Crystal  Symmetry  System  Theory  Remark  Result  experiment
NbF₅  I4/m  -  HSE06@PBE  -  theoretical band gap 7.03 eV  -
ordered Ge₂.₅Si₀.₅N₄  R-3m  -  MACE-MPA-0 (machine-learned potential)  -  formation energy -0.16 eV/atom  -
Ir₂PtRuSi₄  Pm  -  DFT-PBEsol  -  formation energy -0.74 eV/atom  -
YbMg₂Bi₂  P-3m1  -1.2% biaxial strain in the (0001) plane  DFT-HSE06  4f levels left out  theoretical smallest direct gap 1.062 eV  unstrained YbMg2Bi2 (P-3m1): band gap = 0.3 eV (powder, thermal gap from Arrhenius fit of intrinsic resistivity)
Hf5TaC4  P3m1  on the lattice of Ti5TaC4  DFT-PBE  -  mean distance to the nearest neighbour 2.145 Å; mean distance from the Hf site to its first shell of neighbours 2.187 Å  -
anatase-type SnO2  I41/amd  +3% uniaxial strain along [001]  PBE0@PBE  -  theoretical smallest direct gap 4.494 eV  unstrained SnO2 (rutile, P42/mnm): band gap = 3.5 eV
BaSrZr₂S₆  P-6m2  at 1 GPa  DFT-PBE  -  volume 24.8 Å³/atom  -
Ge2SiN4  Cc  -2.4% biaxial strain in the (001) plane  PET-OMAD-S+D3(BJ) (machine-learned potential)  -  energy relative to the unstrained cell 17.68 meV/atom; mean in-plane stress, positive in tension -11.39 GPa  -
CaBi₂Pb  P4/mmm  on the lattice of LaBi2Pb  BLYP  -  density of states within about 0.2 eV of the Fermi level 0.638 states/eV per atom; mean Fermi velocity 6.229 10⁵ m/s  -
MoSnS3Se  P3m1  -  PBE+D3(BJ)  -  density 5.281 g/cm³; mean distance to the nearest neighbour 2.510 Å; lattice constant a 3.477 Å; lattice constant c 11.71 Å; mean distance from the Mo site to its 6 nearest neighbours 2.514 Å  -
ordered HgS₀.₅Se₀.₅  P3m1  +2.4% biaxial strain in the (0001) plane  PET-OMat-S (machine-learned potential)  -  volume 29.7 Å³/atom  -
LiScO₂  R-3m  -  rigid-ion Morse (force field)  -  shear modulus (Hill average) 51.76 GPa; Young's modulus (Hill average) 136.3 GPa; elastic constant C11 300.3 GPa; elastic constant C12 105.8 GPa; elastic constant C13 57.78 GPa; elastic constant C33 151.1 GPa  -